At the PBE level, Fe4O4(P2O7) (space group C2) shows a ρ_calc of 2.60 g/cm3, an E_hull (compound itself excluded from the hull) of 52 meV/atom and a cohesive energy E_c of 5.21 eV per atom.
According to r2SCAN, LiAgSe (space group Fddd, orthorhombic) has a total magnetic moment per atom of 0.0 μB/atom.
According to r2SCAN, Cs₂TlSrBr₅ (space group Cmc2₁, orthorhombic) has a ΔE_f of -1.9 eV per atom.
Experimentally, NdMg3 (Fm-3m) has a volume of 25.23 Å³/atom (diffraction). According to PBE, NdMg3 (space group R-3m) (no spin) has an average volume per atom of 27 Å^3/atom.
According to PBE, RbAl₂I₇ (space group Fdd2, orthorhombic) has a ρ_calc of 1.90 g/cm3, an E_hull (compound itself excluded from the hull) of 4 meV/atom and a cohesive energy E_c of 2.56 eV per atom.
At the r2SCAN level, LaTiTaO6 (space group P312) shows a shear modulus μ of 58 GPa and a Young modulus of 153 GPa.
At the r2SCAN level, Mg₃Rh (space group P6₃/mmc, hexagonal) shows a total magnetic moment per atom of 0.0 μB/atom.
According to r2SCAN+U, Rb₂NiVF₆ (space group Fm-3m, cubic) has a ΔE_f of -2.9 eV per atom.
Measurements on Lu2Co17 (Th2Ni17 type, P63/mmc) find a density of 9.29 g/cm³ (X-ray density). At the r2SCAN level, Lu₂Co₁₇ (space group R-3m, rhombohedral) shows a ρ_calc of 9.60 g/cm3, an E_hull (compound itself excluded from the hull) of -18 meV/atom, a cohesive energy E_c of 4.77 eV per atom and a N(E_F) of 0.84 per eV per atom.
According to PBE, CuGe₄P₃ (space group Amm2, orthorhombic) has an average volume per atom of 21 Å^3/atom.
According to r2SCAN+rVV10, rocksaline MgWN₂ has an average volume per atom of 10 Å^3/atom.
Measurements on MnZrF6 (R-3) find a density of 3.18 g/cm³ (hexagonal, LiSbF6 type, X-ray density). According to r2SCAN+U, MnZrF₆ (manganese hexafluorozirconate) (space group R-3, rhombohedral) has a ρ_calc of 3.29 g/cm3 and an E_hull (compound itself excluded from the hull) of 4 meV/atom.
According to r2SCAN, Mn₂FeSn₃ (space group Cmmm, orthorhombic) has an average volume per atom of 19 Å^3/atom.
As measured, VC (Fm-3m) has a shear modulus of 159 GPa and a Young's modulus of 422 GPa. According to r2SCAN, VC (space group P63/mmc) has a shear modulus μ of 243 GPa and a Young modulus of 581 GPa.
At the r2SCAN level, LiRuGe (space group P4/nmm, tetragonal) shows a ρ_calc of 6.05 g/cm3, an E_hull (compound itself excluded from the hull) of 69 meV/atom, a cohesive energy E_c of 4.17 eV per atom and a N(E_F) of 0.48 per eV per atom.
At the diffusion Monte Carlo on cohesion (with LDA's fixed nodes) level, LiCaAlAs2 (space group P3m1) shows a diffusion Monte Carlo cohesive energy of 3.52 eV per atom.